Computed values

r²SCAN gives Mg<sub>7</sub>Zn<sub>5</sub> (space group C2/m, no. 12) (remark: metallic, and in good metals electrons carry most of the heat) a bulk modulus divided by modulus of rigidity of 2.18, a compressional wave velocity of 4.76 km s⁻¹, a transverse acoustic velocity of 2.54 km s⁻¹, an average sound velocity of 2.83 km s⁻¹, a Debye temp. of 320 K and a minimum lattice contribution to the thermal conductivity of 0.78 W/(m·K).

r²SCAN gives CaMgAu<sub>2</sub>Ga<sub>2</sub> (space group P-3m1, no. 164) a V<sub>zz</sub>(Ca) of -0.87 ×10²¹ V/m², a Ca quadrupolar asymmetry parameter η<sub>Q</sub> of 0.00, a magnitude of C<sub>Q</sub>(Ca) of 0.858 MHz, a frequency of the uppermost Ca NQR line of 0.184 MHz, a V<sub>zz</sub>(Mg) of 0.55 ×10²¹ V/m² and a Mg quadrupolar asymmetry parameter η<sub>Q</sub> of 0.00.

r²SCAN predicts that MgZn3Se4 (space group P-43m) has a mean Mg Bader volume of 6.7 Å3, a mean Zn Bader volume of 14.8 Å3 and a mean Se Bader volume of 34.4 Å3.

r²SCAN+rVV10 predicts that La3Au3Sb4 (space group I-43d) has a calculated E<sub>g</sub> (direct) of 0.85 eV and a calculated electronic band gap E<sub>g</sub> with SOC included of 0.64 eV. Experimentally, La3Au3Sb4 (I-43d) has a smallest direct gap of 0.7 eV (polycrystal, optical reflectivity) and a band gap of 0.15 eV (polycrystal, optical reflectivity).

r²SCAN gives Ba<sub>2</sub>Zn<sub>4</sub>AlSi<sub>3</sub> (space group P-4m2, no. 115) a Re ε<sub>r</sub> at 633 nm wavelength of 10 and an optical dielectric constant (imaginary part, 633 nm) of 19.

r²SCAN predicts that Fe<sub>6</sub>Ni<sub>5</sub>Rh (space group Cmmm, no. 65) has a heat of formation of -0.10 eV atom⁻¹.

r²SCAN+rVV10 gives RhSBr (space group C2/m) a mean atomic volume of 21.2 Å³/atom.

r²SCAN gives ScRh<sub>2</sub>PtB (space group P4/mmm, no. 123) a bulk modulus B<sub>0</sub> of 214 GPa.